DFT results

| compound | symmetry | method | result | experiment |
|---|---|---|---|---|
| rhombohedral AsMn2SbO6 | R3m | DFT-PBE | density 5.066 g/cm³; mean distance to the nearest neighbour 1.926 Å; lattice constant a 5.592 Å; lattice constant c 14.62 Å; mean distance from the As site to its 6 nearest neighbours 2.414 Å | - |
| orthorhombic gallium | Cmce | DFT-PBE | density 5.702 g/cm³; mean distance to the nearest neighbour 2.535 Å; lattice constant a 4.574 Å; lattice constant b 7.744 Å; lattice constant c 4.586 Å; shortest distance from Ga to another atom 2.535 Å | density = 5.91 g/cm³ (alpha (A11)), a = 4.511, b = 7.645, c = 4.517 Å (diffraction, on the paper's own axes) |